First-principles data

## GaCoYTe$_{5}$ [P$\bar{1}$, triclinic]
r²SCAN+rVV10 results
volume: 30 Å3/atom

## NbSbSe4 [P21/m]
r²SCAN+rVV10 results
volume: 25 Å3/atom

## GeSiSe$_{4}$ [P2$_{1}$/c, monoclinic]
r²SCAN+rVV10 results
magnetization M: 0.0 μB/atom

## Na7NbO6 [P213]
r²SCAN results
calculated density: 2.84 g cm⁻³
formation energy with respect to competing phases: 59 meV/atom
atomisation energy per atom: 4.13 eV per atom

## Ni$_{6}$Co$_{2}$VSi$_{2}$ [Immm, orthorhombic]
r²SCAN results
largest site-resolved magnetic moment: 1.49 Bohr magnetons
magnetic polarization J: 0.00 T
magnitude of the spin polarisation P at the Fermi energy: 0.00 %

## MoNiN$_{2}$ [P6$_{3}$/mmc, hexagonal], u: 10.0, double counting: fixed, bands: r2scan, kelvin: 600
r²SCAN+DMFT at 600 K with U = 10 eV and a fixed double counting, paramagnetic results
DMFT gap in the paramagnetic phase: 0.0 eV
largest persistent on-site moment along one axis in the paramagnetic DMFT solution: 0.59 Bohr magnetons
largest instantaneous local magnetic moment along one axis from DMFT: 1.69 Bohr magnetons

## Co$_{2}$B (dicobalt boride) [P6$_{2}$22, hexagonal]
r²SCAN results
B$_{0}$: 282 GPa

## Be$_{19}$B$_{2}$C$_{9}$ [R3m, rhombohedral], (0001) facet
r²SCAN results
surface formation energy: 0.7 J/m2

## Fe$_{5}$Ni$_{2}$Cu$_{2}$O$_{12}$ [C2/m, monoclinic]
r²SCAN results
formation enthalpy: -1.3 eV per atom

## CrAlZnO$_{4}$ [Imma, orthorhombic], (001) facet
r²SCAN+U results
surface formation energy: 1.6 J/m2

## CrSBr (chromium sulfur bromide) [P$\bar{3}$m1, trigonal]
r²SCAN+rVV10 results
remark: the magnetic order is undecided
magnetization M: 1.0 μB/atom
measured: CrSBr (orthorhombic layered van der Waals, Pmmn): saturation moment per atom = 0.9167 μB (single crystal, in a saturating field, magnetization)

## Cu$_{3}$SiO$_{5}$ [Cmmm, orthorhombic]
r²SCAN results
volume: 12 Å3/atom